crystal & space group & case & method & result & measured \\
\hline
V2GaC & P6_3/mmc, No. 194 & Ge_{Ga} center, sublattice concentration 1/8 & r2SCAN & energy of substitution 0.14 eV & - \\
Ga4TaNb3O16 & C2, No. 5 & - & r2SCAN & average volume per atom 10.6 Å^3/atom & - \\
Ga3Al2N2Sb3 & Cm, No. 8 & - & HSE06 & computed bandgap 0.00 eV & - \\
Hf3SiN & - & (110)-oriented film, ~10 Å thick, indexed on the ordered crystal's axes, outermost Hf replaced by Zr & r2SCAN & density of states within about 0.2 eV of the Fermi energy 0.748 states/eV per atom & - \\
LaIrGeN (100) & P4/nmm, No. 129 & 12.1 Å thick film & r2SCAN+SOC & density of states within about 0.2 eV of the Fermi energy 0.278 states/eV per atom & - \\
BaCu2GeS4 & P3_121, No. 152 & - & PBEsol & computed largest Eg near the Fermi energy 1.063 eV; computed energy separation between the highest filled and lowest empty states 1.063 eV & band gap = 2.49 eV (UV-vis diffuse reflectance) \\
Cs2Rb2ZnBi2 & R-3m, No. 166 & - & HSE06 & average volume per atom 54.1 Å^3/atom & - \\
CaPd2Sn & P6_3/mmc, No. 194 & neutral Ca_{i} center, periodic cell with 32 atoms & rev-vdW-DF2 & density of states within about 0.4 eV of the Fermi energy 0.461 states/eV per atom & - \\